crystal  space group  measured  functional  result
tetragonal Fe2Ca3O5Br2  I4/mmm  -  r2SCAN+U+rVV10  exfoliation energy per unit area 18.4 meV/Å²; exfoliation energy 23 meV/atom; ionisation energy I of the free-standing layer 6.52 eV; monolayer EA 3.86 eV
pyrite-type lead dioxide  -  PbO2 (P42/mnm): volume = 13.88 Å³/atom (diffraction)  DFT-r2SCAN  average volume per atom 12.9 Å^3/atom